Computed values

We ran PBE on CrNbTa2N4 (space group P3m1, trigonal) (+2.4% biaxial strain in the (0001) plane) (remark: doubtful) and found that its cell volume per atom is 12.7 A^3/atom.

We ran RPBE on Cd6S5Se (space group Cm) (+1% biaxial strain in the (001) plane) and found that its cell volume per atom is 28.1 A^3/atom.

When Al3AsSb2 (space group Imm2) is calculated with PBE, the cell volume per atom is 28.0 A^3/atom.

We ran PET-MAD-S 1.6 (machine-learned potential) on Ge4SSeTe2 (space group Pm) and found that its cell volume per atom is 25.8 A^3/atom.

We ran PET-OMAD-S (machine-learned potential) on SnGe3S4 (space group C2/m) and found that its cell volume per atom is 20.2 A^3/atom.

When NiCo3Si8 (space group Cmmm) is calculated with PBE, the cell volume per atom is 12.9 A^3/atom.

We ran TPSS on antifluorite SnMg2 and found that its cell volume per atom is 26.0 A^3/atom. In the lab, SnMg2 (Fm-3m) shows a volume of 25.73 Å³/atom (diffraction).

When hcp Ca (space group P63/mmc, hexagonal) (started as Cmcm) is calculated with MEAM (force field), the cell volume per atom is 43.5 A^3/atom. When Ca (Fm-3m) is measured, the volume is 43.63 Å³/atom (299 K, diffraction).

We ran PBEsol on Al2NP (space group P3m1) (+1.2% biaxial strain in the (10-10) plane) and found that its cell volume per atom is 15.2 A^3/atom.

We ran PBE+U on NiLiNa3O3 (space group Cc, monoclinic) and found that its cell volume per atom is 14.0 A^3/atom.

We ran LDA on HgCd5Se6 (space group P-3m1, trigonal) and found that its cell volume per atom is 22.0 A^3/atom.

We ran LDA on TiS2 (space group P-3m1, trigonal) and found that its cell volume per atom is 17.3 A^3/atom. Experiment gives TiS2 (P-3m1) a volume of 18.96 Å³/atom (diffraction).